| crystal | space group | case | measured | theory | remark | result |
|---|---|---|---|---|---|---|
| SnMoO₄ | #109 | - | - | DFT-r2SCAN | not the ground state | unit-cell edge length a 6.639 Å; lattice constant c 6.411 Å; crystallographic density Dx 6.550 g/cc; mean nearest-neighbour (NN) spacing 2.023 Å; mean bond length at the Sn site for 6-fold coordination 2.063 Å |
| B20-type MnGe | - | - | saturation moment per atom = 1 μB (cubic B20 (FeSi type), ceramic, high-field magnetisation) | DFT-PBEsol | - | net magnetization 0.9 Bohr magnetons per atom |
| Sc₃AgZn₃Si₂ | #189 | - | - | DFT-PBEsol | without LO-TO splitting | highest-frequency Γ mode without LO–TO splitting 330 cm-1 |
| RbCd₄P₂Sb | #166 | - | - | HSEsol+SOC | - | theoretical bandgap energy 0.0 eV |
| Sr₄S₃O | #12 | - | - | PET-MAD-S 1.6 (machine-learned potential) | - | incompressibility 53 GPa |
| Ga₇P₃As₃Sb | #160 | - | - | HISS+SOC | - | theoretical lowest direct band-gap energy E_dir 0.613 eV |
| TiAl₂Si | #119 | on the lattice of ZrAl2Si | - | OFR2 | - | density of states N(E) averaged over approximately EF ± 0.2 eV 0.289 states/eV per atom; average band velocity magnitude at EF 2.833 10⁵ m/s |
| Ga₃AlP₂Sb₂ | #160 | +1.2% uniaxial strain along [11-20] | - | CAM-B3LYP+SOC | - | strain energy Es 1.352 meV atom⁻¹; uniaxial stress (tension positive) 1.455 GPa |